First-principles data

Within HSEsol, monoclinic ordered ZrI₁.₂₅Br₀.₇₅ (No. 6) is found to have a calculated direct gap E_g^dir of 0.78 eV, a mass per unit volume of 5.60 g/cm^3 and a decomposition energy (negative if stable) of 29 meV/atom.
tetragonal Ag₂SiP₂ (No. 122) was studied in HSE06, where its calculated direct gap E_g^dir equals 0.63 eV.
rhombohedral Li₂BeOF₂ (No. 160) was studied in PBE0, where its calculated direct gap E_g^dir equals 10.28 eV, its mass per unit volume equals 2.83 g/cm^3 and its decomposition energy (negative if stable) equals 39 meV/atom.
Nd2HgO4 (C2/m) was studied in r²SCAN+rVV10, where its G equals 45 GPa and its Young's modulus E equals 120 GPa.
Within r²SCAN+rVV10, BeHF (Pmna) is found to have a calculated difference between the minimum direct gap and the fundamental band gap of the freestanding monolayer of 0.09 eV, an isolated-layer ionization energy IE (work function if metallic) of 7.52 eV, a ΔE_vac across an isolated layer of 0.00 eV, a calculated band gap increase from bulk to freestanding monolayer of 0.86 eV and a total magnetic moment per area of an isolated single layer of 0 μB per nm².
Na5BiO5 (C2/m) was studied in r2SCAN, where its E_form equals -1.5 eV per atom.
orthorhombic Na₃InCl₆ (No. 63) was studied in r²SCAN+rVV10, where its atomic volume equals 26 Å^3/atom.
Within HSE06+D3, orthorhombic NaSbS₂ (sodium antimony disulfide) (No. 33) is found to have a calculated direct gap E_g^dir of 1.71 eV, a mass per unit volume of 3.81 g/cm^3 and a decomposition energy (negative if stable) of 56 meV/atom. In experiments on NaSbS2 (alloy, Fm-3m), the smallest direct gap is 2.0 eV (film, optical absorption). In experiments on NaSbS2 (β, NaCl type, high-temperature modification, Fm-3m), the density is 3.54 g/cm³ (directly measured, not X-ray density).
Within HSE06+D3, orthorhombic Sc₂O₂ClF (No. 59) is found to have an E_form of -3.6 eV per atom.
rhombohedral LiNbO₃ (lithium niobate) (No. 167) was studied in PBE, where its E_form equals -2.5 eV per atom. When LiNbO3 (hexagonal, R3c) is measured, the formation enthalpy is -1365.2 kJ/mol (298 K).
Within HSE06, chalcopyrite ZnSnN2 (I-42d) is found to have a calculated E_gap of 1.2 eV.
monoclinic Li₄CoRuO₆ (No. 5) was studied in r²SCAN+U, where its E_form equals -1.8 eV per atom.